Zr2TiN (P63/mmc); DFT-PBEsol (remark: without LO-TO splitting); highest optical phonon frequency at Γ: 500 cm^-1
MoTa2C3 (P-3m1); PET-OMat-S (machine-learned potential) (remark: without LO-TO splitting); highest optical phonon frequency at Γ: 619 cm^-1
CuIn2 (I4/mcm), lattice fixed to that of AgIn2; DFT-PBEsol (remark: without LO-TO splitting); highest optical phonon frequency at Γ: 118 cm^-1
sphalerite zinc selenide, ε_biax = +2% in the (111) plane; PET-OMat-S+D3(BJ) (machine-learned potential) (remark: without LO-TO splitting); highest optical phonon frequency at Γ: 204 cm^-1 [experiment: unstrained ZnSe (zinc blende, F-43m): highest zone-centre phonon 205 cm⁻¹ (powder, 300 K, Raman scattering)]
In2AlSb3 (I-4m2); DFT-PBEsol (remark: without LO-TO splitting); highest optical phonon frequency at Γ: 304 cm^-1
rock-salt strontium selenide (Fm-3m); DFT-PBEsol (remark: without LO-TO splitting); highest optical phonon frequency at Γ: 137 cm^-1 [experiment: zone-centre TO phonon 141 cm⁻¹]
rock-salt sodium bromide (Fm-3m); DFT-PBEsol (remark: without LO-TO splitting); highest optical phonon frequency at Γ: 136 cm^-1 [experiment: NaBr (Fm-3m): highest zone-centre phonon 135 cm⁻¹ (film, far-infrared transmission)]
LiMgPdSn (F-43m); PET-OMAD-S (machine-learned potential) (remark: without LO-TO splitting); highest optical phonon frequency at Γ: 344 cm^-1
L10 titanium aluminide, at 5 GPa; DFT (LDA) (remark: without LO-TO splitting); highest optical phonon frequency at Γ: 342 cm^-1
CoCuAl3 (P3m1); PET-OMat-S (machine-learned potential) (remark: without LO-TO splitting); highest optical phonon frequency at Γ: 369 cm^-1
ZnCS3 (R-3c); MACE-MPA-0+D3(BJ) (machine-learned potential) (remark: without LO-TO splitting); highest optical phonon frequency at Γ: 874 cm^-1
BeHgZnTe3 (P3m1); PET-OMAD-S (machine-learned potential) (remark: without LO-TO splitting); highest optical phonon frequency at Γ: 464 cm^-1
wurtzite magnesium selenide; PET-OMAD-S (machine-learned potential) (remark: without LO-TO splitting); highest optical phonon frequency at Γ: 285 cm^-1
Ag3Sn (Pm-3m); DFT-PBEsol (remark: without LO-TO splitting); highest optical phonon frequency at Γ: 150 cm^-1
PbS2 (P42/mnm); DFT-PBEsol (remark: without LO-TO splitting); highest optical phonon frequency at Γ: 297 cm^-1
NbW3 (Pm-3m); DFT-PBE (remark: without LO-TO splitting); highest optical phonon frequency at Γ: 221 cm^-1
HfZr2CN2 (P3m1); PET-OMAD-S (machine-learned potential) (remark: without LO-TO splitting); highest optical phonon frequency at Γ: 601 cm^-1
rorisite (CaFCl), at 2 GPa; DFT-PBEsol (remark: without LO-TO splitting); highest optical phonon frequency at Γ: 349 cm^-1
MoSiC2 (R3m); DFT-PBEsol (remark: without LO-TO splitting); highest optical phonon frequency at Γ: 780 cm^-1
InGaBAs3 (Imm2); PET-OMat-S (machine-learned potential) (remark: without LO-TO splitting); highest optical phonon frequency at Γ: 542 cm^-1
3C-silicon carbide (F-43m), at 8 GPa; DFT-PBEsol (remark: without LO-TO splitting); highest optical phonon frequency at Γ: 820 cm^-1 [experiment: SiC (3C (zinc blende), F-43m) at ambient pressure: highest zone-centre phonon 797.5 cm⁻¹ (292 K, FTIR reflectance)]
ScYAl2N4 (R3m); PET-OMat-S (machine-learned potential) (remark: without LO-TO splitting); highest optical phonon frequency at Γ: 685 cm^-1
B2 MgAg (Pm-3m), at 10 GPa; EAM (force field) (remark: without LO-TO splitting); highest optical phonon frequency at Γ: 287 cm^-1
HfMoSi (P3m1); DFT-r2SCAN (remark: without LO-TO splitting); highest optical phonon frequency at Γ: 429 cm^-1
sodium azide (R-3m); DFT-PBEsol (remark: without LO-TO splitting); highest optical phonon frequency at Γ: 2251 cm^-1
Mo2RuCu (P4mm); PET-OMat-S (machine-learned potential) (remark: without LO-TO splitting); highest optical phonon frequency at Γ: 218 cm^-1
InCu2Sb (P-6m2); DFT-PBEsol (remark: without LO-TO splitting); highest optical phonon frequency at Γ: 235 cm^-1
HfV3N4 (P4/mmm); DFT-PBEsol (remark: without LO-TO splitting); highest optical phonon frequency at Γ: 671 cm^-1
Nb2Hf2C3 (I4/mmm); SevenNet-0 (machine-learned potential) (remark: without LO-TO splitting); highest optical phonon frequency at Γ: 664 cm^-1
ordered Mg0.5Zn0.5O (R3m); DFT-PBEsol (remark: without LO-TO splitting); highest optical phonon frequency at Γ: 542 cm^-1
NbRh2Al (P4/mmm); DFT (LDA) (remark: without LO-TO splitting); highest optical phonon frequency at Γ: 343 cm^-1
zinc-blende aluminum phosphide (F-43m), ε_biax = +1.6% in the (110) plane; WC (remark: without LO-TO splitting); highest optical phonon frequency at Γ: 426 cm^-1 [experiment: unstrained AlP (F-43m): zone-centre TO phonon 13.2 THz]